We ran PBEsol on Co6N in P-31m (spins alternating (0001) planes) and found that its D(E) averaged from about 0.2 eV below to about 0.2 eV above EF is 2.138 states/eV per atom, its largest on-site spin moment is 0.684 Bohr magnetons and its energy relative to the ferromagnetically initialized state is 118.4 meV per Co atom.
When Mg2Y3 in P4/mmm (at 3 GPa) is calculated with PBEsol (remark: doubtful), the n(193 nm) is 1.241.
We ran LDA on C3H7PO2 in P-1, no. 2 (at 3 GPa) and found that its calculated E_gap is 3.84 eV.
When SnGe5 in P2_1/m, no. 11 (biaxial ε∥ = +0.5%, (001) plane) is calculated with r2SCAN, the average volume per atom is 25.0 A^3/atom.
We ran vdW-DF-cx on LaTa2Ge2 in I4/mmm, no. 139 (remark: doubtful: it includes the strain energy of another functional's geometry) and found that its formation energy per atom is -0.56 eV atom⁻¹.
When BaPb5ZrO8 in Immm, no. 71 is calculated with AM05, the calculated E_gap is 0.92 eV.
We ran MN12-SX on As2SSe2 in C2/m, no. 12 (at 1 GPa) and found that its calculated minimum direct energy gap is 1.396 eV, its direction-averaged hole mass mh (harmonic mean) is 0.467 m_0 and its median of the energy distribution of optical transitions is 3.580 eV.
When SrMgIn2Ga2 in P-3m1, no. 164 is calculated with HSE06 (remark: doubtful: it includes the strain energy of another functional's geometry), the formation energy per atom is -0.29 eV atom⁻¹.
We ran PET-OMat-S (machine-learned potential) on PtIr2Si2 in P-3m1 and found that its average volume per atom is 14.9 A^3/atom.
Experiment gives NaFeO2 (Pna21) a volume of 13.60 Å³/atom (diffraction). We ran CHGNet 0.3.0 (machine-learned potential) on alpha-NaFeO2 in R-3m (remark: not the ground state) and found that its average volume per atom is 11.0 A^3/atom.
We ran PBEsol on RhCo in C2/m, no. 12 and found that its magnetic moment is 0.86 μ_B/atom.
When AuAgSn4 in C2/m, no. 12 is calculated with PET-OMat-S (machine-learned potential), the bulk modulus K is 57 GPa.
We ran PET-OMAD-S (machine-learned potential) on Sc3Zn4Si4 in Immm, no. 71 (-3.6% strain along [010], no Poisson relaxation) and found that its strain-induced change in total energy is 10.10 meV per atom and its σ_uniaxial (tensile > 0) is -5.888 GPa.
When HfZr2TaSe8 in P2/m is calculated with LDA (remark: doubtful: it includes the strain energy of another functional's geometry), the formation energy per atom is -1.18 eV atom⁻¹.
Experiment gives NbN (hexagonal) at ambient pressure a density of 8.4 g/cm³. We ran r2SCAN on δ′-niobium(III) nitride (at 1.5 GPa, starting from the NiAs-type structure) and found that its density is 8.230 g/cm^3, its mean distance to the closest neighbouring atom is 2.231 angstrom and its minimum distance from Nb to any other atom is 2.231 angstrom.
We ran r2SCAN on MoMnBr5 in C2/c, no. 15 and found that its density is 4.117 g/cm^3, its mean distance to the closest neighbouring atom is 2.532 angstrom, its unit cell dimension a is 10.04 angstrom, its unit-cell edge length b is 10.09 angstrom, its length of lattice vector c is 10.10 angstrom and its lattice parameter β (conventional cell) is 119.7 degrees.